DFT results

- Mn2YbKO6 in Cmmm: r2SCAN meta-GGA density 6.64 g/cc, energy relative to competing phases 91 meV/atom, cohesive energy (E_coh) 4.97 eV/atom
- Ga3Te3I2Br in P31m: HSE06 hybrid DFT calculated band gap 2.08 eV
- sodium gadolinium fluoride in P3: r2SCAN meta-GGA E_f -3.96 eV/atom [observed: NaGdF4 (alloy, P-6): formation enthalpy -2306 kJ/mol (298 K, oxide melt solution calorimetry)]
- NbCs2OBr5 in I4mm: r2SCAN meta-GGA net magnetization 0.00 μ_B/atom
- Be2PbGe2O7 in Pmn21: r2SCAN meta-GGA atomic volume 11.7 Å^3/atom
- Re3TiB2 in Fmm2: r2SCAN meta-GGA shear modulus of elasticity 150 GPa, E-modulus 392 GPa
- Zn4SeS3 in P-43m: HSE06 hybrid DFT calculated band gap 2.96 eV
- Li2YNiSi2 in Cmcm: DFT (PBE) atomic volume 17.0 Å^3/atom
- CuPbK2Cl6 in P21/c: r²SCAN+rVV10 maximum local magnetic moment 0.55 Bohr magnetons, Js 0.00 T, magnetic energy difference ΔE = E_other − EFM (lowest-energy other order) -18 meV per magnetic atom
- PaScCeO6 in Imm2: r²SCAN+U density 7.61 g/cc, energy relative to competing phases 30 meV/atom
- FrRaCrF5 in I4/mmm: r²SCAN+U+rVV10 atomic volume 19.1 Å^3/atom
- WSeBr in F-43m: r²SCAN+D4 net magnetization 0.00 μ_B/atom
- Nb2ZrCaN4 in Pnnm: r2SCAN meta-GGA density 6.72 g/cc, energy relative to competing phases -12 meV/atom, cohesive energy (E_coh) 6.54 eV/atom, density of states at the Fermi level 0.014 per eV per atom
- rutile-type osmium dioxide: DFT (PBEsol) E_f -0.98 eV/atom [observed: formation enthalpy -295.8 kJ/mol (298.15 K, solid-electrolyte emf with DSC heat capacity)]
- Mn3NiS6 in P-31c: r2SCAN meta-GGA net magnetization 0.90 μ_B/atom
- AuZnCsS2 in Cmme: r²SCAN+rVV10 density 5.96 g/cc, cohesive energy (E_coh) 3.43 eV/atom
- Ta4Ni5Si3 in Amm2: DFT (PBE) net magnetization 0.03 μ_B/atom
- Li4ZrTiO6 in C2/m: G0W0 with the Bethe-Salpeter equation (from r²SCAN) (remark: estimated for the indirect exciton, with the direct one at 4.23 eV) calculated optical band gap (G0W0-BSE) 4.14 eV
- Au2CuCsS2 in Cmcm: r²SCAN+rVV10 atomic volume 26.4 Å^3/atom
- NaAlC2N4 in R-3m: HSE06 hybrid DFT atomic volume 10.7 Å^3/atom
- Cs2Cd3Se4 in Ibam: HSE06 hybrid DFT calculated band gap 2.52 eV
- CdI2-type magnesium iodide: HSE06+D3 calculated min. direct gap 4.88 eV, density 4.77 g/cc, energy relative to competing phases -705 meV/atom [observed: density 4.43 g/cm³ (observed density)]
- Cs2AuBi in Cmcm: HSE06 hybrid DFT calculated band gap 1.34 eV
- U2Na3Sb3 in P63/mcm: DFT (PBE) net magnetization 0.73 μ_B/atom
- Be11Ni4Co5 in P4/mmm: r2SCAN meta-GGA density 6.16 g/cc, cohesive energy (E_coh) 4.52 eV/atom, density of states at the Fermi level 0.258 per eV per atom
- Zn2AuMn in Fm-3m: r2SCAN meta-GGA atomic volume 14.9 Å^3/atom
- Tl2Pd3S4 in Fddd: r2SCAN meta-GGA atomic volume 22.6 Å^3/atom
- PtIrCeB2 in Fdd2: DFT (PBE) atomic volume 15.3 Å^3/atom
- NaFeO5S in C2/c: r2SCAN meta-GGA net magnetization 0.00 μ_B/atom
- ZnAgF5 in P-1: r2SCAN meta-GGA E_f -1.78 eV/atom
- TaRbSe3 in P63mc: r²SCAN+rVV10 atomic volume 28.5 Å^3/atom
- FeSnF8 in C2/m: r²SCAN+U atomic volume 12.6 Å^3/atom